When CaCdH2O2F2 [#6] is calculated with LC-ωPBE, the calculated direct band gap is 10.71 eV.

We ran r2SCANh+SOC on cadmium metastannate [#12] and found that its calculated direct band gap is 2.184 eV. In experiments on CdSnO3 (Pnma), the band gap is 3.0 eV (powder).

When ordered In0.25Ga0.75P0.5As0.5 [#160] is calculated with DD-r2SCANH, the calculated direct band gap is 1.065 eV.

We ran DFT-HSE06 on CaSn2S3 [P-3m1] and found that its calculated direct band gap is 0.904 eV.

When rhombohedral KNbO3 [R3m] (+1.5% uniaxial strain along [1-100], other dimensions held) is calculated with DFT-HSE06, the calculated direct band gap is 4.718 eV.

When BaSrCaSeO6 [#216] is calculated with DFT-r2SCAN, the calculated direct band gap is 3.192 eV.

We ran HISS on CsRbY2O4 [P-6m2] and found that its calculated direct band gap is 5.441 eV.

When Al5N2P3 [#160] is calculated with HSE03, the calculated direct band gap is 0.413 eV, the orientationally averaged effective hole mass (harmonic average) is 0.395 m_e, the isotropic shear modulus μ (Hill approximation) is 58.91 GPa, the E_VRH is 150.4 GPa, the elastic modulus C11 is 188.1 GPa and the elastic modulus C12 is 66.26 GPa.

We ran evGW0@r2SCAN on NbRhSn [#216] (+0.75% axial strain in the [111] direction) and found that its calculated direct band gap is 1.560 eV.

When GeSiN2O [#8] ((001) biaxial strain, ε∥ = +1.5%, ε⊥ = 0) is calculated with PBE0, the calculated direct band gap is 5.945 eV.

When SrNiSeO6 [#149] is calculated with B3PW91, the calculated direct band gap is 3.332 eV.

When LiCa2PSe [#123] ((001) in-plane biaxial strain of -1.5%) is calculated with evGW0@r2SCAN, the calculated direct band gap is 2.804 eV.

When BiAsTe2S [#10] is calculated with HSE06+D3(BJ), the calculated direct band gap is 0.372 eV and the orientationally averaged effective hole mass (harmonic average) is 0.108 m_e.

We ran DFT-HSE06 on high-pressure clinoenstatite (magnesium metasilicate) ((001) in-plane biaxial strain of -2.25%) and found that its calculated direct band gap is 6.867 eV, its E(ε) − E(0) is 7.436 meV per atom and its average in-plane normal stress (+ tensile, − compressive) is -5.554 GPa. In experiments on unstrained MgSiO3 (enstatite, Pbca), the band gap is 8.8 eV (300 K, normal-incidence specular reflectance).

When Sr3TaVO8 [#160] (at the lattice parameters of Sr3VAsO8) is calculated with DFT-PBEsol, the calculated direct band gap is 3.831 eV.

We ran DD-RSH-CAM on N2SeS2O2 [#15] (at 0.5 gigapascals) and found that its calculated direct band gap is 3.291 eV.